compound; space group; case; functional; remark; result; measured
HfSn₂O₆; P3̄1m; +2.4% strain applied along the [0001] axis; r²SCAN; -; volume 12.2 Å³ per atom; -
In2BiSbS6; Pmn21; +1.5% biaxial strain in the (100) plane, other dimensions held; PBEsol+D3(BJ); -; calculated energy band gap 1.46 eV; -
Zr₂WRh; P4/mmm; -; rSCAN; -; formation energy -0.38 eV atom⁻¹; -
2H-WSe₂; P6₃/mmc; under +4.5% shear between [11̄00] and [112̄0]; HSE06+D3; without LO-TO splitting; maximum zone-center phonon frequency (no LO-TO splitting) 323 cm⁻¹; unstrained WSe2 (P63/mmc): highest zone-centre phonon 310 cm⁻¹ (resonant Raman scattering)
TiVC; Cmmm; -; AM05; -; average DOS within approximately ±0.2 eV of the Fermi level 0.581 states/eV per atom; -
spinel Zn₂SnO₄; -; -; r²SCAN; without LO-TO splitting; maximum zone-center phonon frequency (no LO-TO splitting) 702 cm⁻¹; highest zone-centre phonon 667 cm⁻¹ (inverse spinel, ceramic, 300 K, Raman spectroscopy)
DyCoSi3; I4mm; -; MACE-MPA-0 (machine-learned potential); without LO-TO splitting; maximum zone-center phonon frequency (no LO-TO splitting) 389 cm⁻¹; -
RuTi₂; I4/mmm; -; PBEsol; -; "average DOS within approximately ±0.2 eV of the Fermi level 0.991 states/eV per atom; Fermi-surface average of v_F 3.013 10⁵ m/s; polycrystalline shear modulus in the Voigt-Reuss-Hill approximation 89.42 GPa; Young's modulus (Voigt–Reuss–Hill average) 229.9 GPa; C11 346.6 GPa; C12 93.10 GPa"; -